First-principles data

When Cs₂K₂LiInSn₃ [P1] is calculated with HSE06, the calculated band gap is 0.79 eV. We ran r²SCAN on Pd₅Te [C2/m] and found that its net magnetic moment is 0.00 μB per atom. When SrFe₆WO₁₃ [Fm-3] is calculated with r²SCAN+U, the formation energy is -1.81 eV per atom. We ran HSE06 on Li₂BaI₄ [I422] and found that its calculated least direct gap is 4.65 eV. When YGaMoO6 [P-6c2] is calculated with r²SCAN, the net magnetic moment is 0.00 μB per atom. We ran r²SCAN+rVV10 on Ni₃CoV₄Te₈ [Pm] (remark: the magnetic order is undecided) and found that its largest atomic moment is 1.57 μB, its magnetisation is 0.00 T and its size of the spin polarisation at Fermi level is 0.00 %. When ErMo3 [P21/c] is calculated with r²SCAN (remark: 4f moments left out), the largest atomic moment is 0.10 μB, the magnetisation is 0.00 T and the size of the spin polarisation at Fermi level is 3 %. When BiAsS3 [Pmc21] is calculated with r²SCAN+rVV10, the formation energy is -0.26 eV per atom. We ran r²SCAN+rVV10 on BiPtAlSe₄ [P-1] and found that its volume is 25.1 Å³ per atom. We ran r²SCAN+U on Ni₃VO₄(AsO₄) [C2/m] and found that its spin polarisation of a current along its best direction is 0.00 %, its largest altermagnetic splitting is 0.00 eV and its mean altermagnetic splitting is 0.000 eV. When Cu₄MgO₃ [P2] is calculated with r²SCAN, the density is 5.33 g/cm³, the energy above competing phases is 192 meV/atom and the cohesive energy is 4.16 eV/atom. We ran r²SCAN+U on Ni₂PtO₄ [Pbam] and found that its formation energy is -0.99 eV per atom. We ran r²SCAN on YHfGe₂N₅ [P2₁/m] and found that its density is 7.41 g/cm³, its energy above competing phases is 110 meV/atom and its cohesive energy is 5.59 eV/atom. We ran the learned potential PET-MAD, at its own relaxed structure and not DFT's on luberoite (Pt₅Se₄) and found that its volume in a learned potential, at its own relaxed structure is 18.84 Å³ per atom, its formation energy in a learned potential, at its own relaxed structures is -0.373 eV per atom and its energy above rivals in a learned potential, at its own relaxed structures is -43 meV per atom. Experiment gives it a volume of 18.35 Å³/atom (diffraction) and a formation enthalpy of -265.4 kJ/mol (298 K). When AuSiNS [Pbca] is calculated with r²SCAN+rVV10, the density is 7.01 g/cm³, the energy above competing phases is 231 meV/atom and the cohesive energy is 4.65 eV/atom. When FePO4 [Cmcm] is calculated with r²SCAN+U, the net magnetic moment is 0.00 μB per atom.